compound; space group; system; experiment; theory; mean atomic volume [A^3/atom]
ordered CoGe0.25Si0.75; R3; +1.5% (0001) biaxial strain; -; GFN1-xTB (tight binding); 11.7
AlPS4; I222; +2.4% biaxial strain in the (001) plane; unstrained AlPS4 (P222): volume = 23.99 Å³/atom (diffraction); r2SCAN+D3(BJ); 24.6
ZrSi7C4Ge4; P3m1; -; -; PBEsol; 14.8
BaSrMg4As4; P-3m1; -; -; PBE; 26.5
alpha-SnO; -; +2% (001) biaxial strain; unstrained SnO (P4/nmm): volume = 18.13 Å³/atom (296 K, diffraction); r2SCAN+rVV10; 17.6
zinc-blende AgCl; -; -; AgCl (Fm-3m): volume = 21.33 Å³/atom (diffraction); r2SCAN; 26.8
ordered Mg0.5Zn0.5O; Cm; +0.75% (001) biaxial strain; -; PBEsol; 11.9
LiBiV4O12; P-1; at a pressure of 7.5 GPa; -; LAK; 11.3
In3AlN2Sb2; Pmm2; -; -; PBEsol; 21.9
baddeleyite-type TiO2; -; -; volume = 8.68 Å³/atom (diffraction); MACE-MPA-0 (machine-learned potential); 10.0
Zr3GeO8; Pmmm; +3% uniaxial strain along [010]; unstrained Zr3GeO8 (I-42m): volume = 10.91 Å³/atom (diffraction); rigid-ion Morse (force field); 12.2
KLaRu2O6; P4/mmm; -2% (100) biaxial strain; -; SevenNet-l3i5 (machine-learned potential); 12.4
ScNbO4; P-4m2; at 8 GPa; -; PBEsol; 10.0
Li3Ga; Fm-3m; -; -; PBE; 16.4
GaAlAsSb; P3m1; -; -; PBE; 27.0
InAl2GaS6; R3; -; -; LDA; 18.0